formula; space group; system; experimental value; theory; remark; bulk modulus [GPa]
Y₃AlO₆; R3; -; -; SevenNet-0 (machine-learned potential); -; 141
face-centered cubic copper; -; -; bulk modulus = 140 GPa (fcc); DFT (PBEsol); -; 173
rhombohedral tungsten disulphide; -; -; WS2 (P63/mmc): bulk modulus = 61 GPa; DFT-LDA; -; 68
cubic dimagnesium stannide; -; -; bulk modulus = 41.3 GPa (Voigt average from measured stiffnesses); r2SCAN+SOC; -; 46
ordered Sn₀.₇₅Si₀.₂₅; P-4m2; -; -; DFT (PBEsol); -; 50
MgZnPI; P3m1; -; -; DFT-LDA; -; 37
Al₂TaSbO₈; P2; -; -; PET-OMAD-S (machine-learned potential); -; 207
Mg4CGe; P4/mmm; -; -; DFT (PBE); doubtful: the cell is unstable against strain in DFT; 65
MgCoO₂; R-3m; -; -; PET-OMat-S (machine-learned potential); -; 145
ordered Sn₀.₀₆₂₅Ge₀.₀₆₂₅Si₀.₈₇₅; P-42m; -; -; DFT (PBE); -; 82
LiBiTe₂; R-3m; -; -; DFT (PBE); -; 30
Fe3Si; Pm-3m; -; -; DFT (PBEsol); -; 209
MnNi₄; I4/mmm; -; -; MEAM (force field); -; 175
niobium monoarsenide (NbAs); I4₁md; on the lattice of NbP; NbAs (tetragonal, I41md): bulk modulus = 179.6 GPa (powder, 300 K, high-pressure XRD); r2SCAN meta-GGA; -; 257
IrNi3GeSi3; Pm; -; -; MACE-MPA-0 (machine-learned potential); -; 162
B2 CoTi; Pm-3m; -; bulk modulus = 154 GPa; DFT (PBEsol); -; 180
MnSiO3; R-3; -; MnSiO3 (clinopyroxene P21/c): bulk modulus = 102 GPa; SevenNet-0 (machine-learned potential); -; 179
ZrTi₃NbN₅; I4mm; -; -; PET-OMat-S (machine-learned potential); -; 267
YGa₂N₃; P-3m1; -; -; DFT-LDA; -; 208
WVN₂; Pmm2; -; -; PET-OMAD-S (machine-learned potential); -; 337
ordered HgSe₀.₂₅S₀.₇₅; P-43m; -; -; DFT-LDA; -; 63
Pb₂CdS₃; P-3m1; -; -; DFT (PBE); -; 59
MgCdPbGeO₆; R3; -; -; PET-OMat-S (machine-learned potential); -; 136
SnPtS₄; P-3m1; -; -; PBE+D3(BJ); -; 45